* ScInAlN3 [P3m1, #156]: PBEsol E_f -1.01 eV/atom
* SrPb3F8 [Pm-3m, #221]: HSE06@PBE computed band-gap energy 5.96 eV
* AlB2-type niobium diboride, (11-20) plane strained biaxially by +1%: PBEsol lattice parameter a 3.116 angstrom, lattice constant c 3.320 angstrom, theoretical density 6.865 g/cc, average distance from each atom to its closest neighbor 2.003 angstrom, minimum first-shell distance around Nb 2.438 angstrom, d_max from Nb to its first coordination shell 2.453 angstrom [expt.: unstrained NbB2 (P6/mmm): a = 3.102 Å, density = 6.9 g/cm³]
* Li3Al2 [R-3m]: PET-OMat-S (machine-learned potential) atomic volume 16.1 A^3/atom
* BeZnS2 [P-4m2, #115], uniaxial [100] strain of -0.5%: PBEsol B_0 89 GPa
* rocksalt barium telluride: LDA computed E_g (direct) 1.673 eV
* MgHgS2 [P-4m2]: PBEsol (remark: doubtful) static dielectric constant κ 12.5
* SiGeO4 [I4_1md, #109]: PBE (remark: doubtful: it includes the strain energy of another functional's geometry) E_f -2.06 eV/atom
* Ga2AlP3 [I-4m2, #119], in the In2AlP3 lattice: PBEsol reciprocal of the direction-averaged inverse hole effective mass 0.170 m_0
* MgO (magnesium oxide), +1.5% shear, axes [001] and [110]: PBEsol on HSE06 bands with spin–orbit coupling orientation-averaged electron mobility at 300 K 299.4 cm² V⁻¹ s⁻¹ [expt.: unstrained MgO (rocksalt, Fm-3m): electron mobility = 10 cm²/(V s) (300 K, Hall mobility)]
* rhombohedral antimony [R-3m, #166], (10-10) plane strained biaxially by -2%: PBEsol (remark: doubtful) intrinsic resistivity at 300 K 22.4 μΩ·cm [expt.: unstrained Sb (rhombohedral, R-3m): resistivity = 40.1 μΩ cm]
* HfNbC2 [P4/mmm, #123], superlattice period 1 + 1: PBEsol phonon contribution to the basal-plane electrical resistivity at 300 K 21.51 μΩ·cm, c-axis ρ_e-ph at 300 K 14.53 μΩ·cm, electron-phonon coupling strength λ 0.609, electron MFP at 300 K 5.973 nm
* half-Heusler TiNiSn [F-43m], at 2.5 GPa: MS2 atomic volume 16.6 A^3/atom [expt.: TiNiSn (F-43m) at ambient pressure: volume = 17.47 Å³/atom (diffraction)]
* Al (aluminum): LDA (remark: doubtful) DOS within ~0.4 eV of E_F 0.408 states/eV per atom
* BaAgSb [P6_3/mmc, #194]: PET-OMAD-S (machine-learned potential) (remark: without LO-TO splitting) ω_max(Γ) 147 1/cm
* hexagonal nickel(II) telluride: WC+SOC (remark: doubtful) DOS within ~0.2 eV of E_F 0.531 states/eV per atom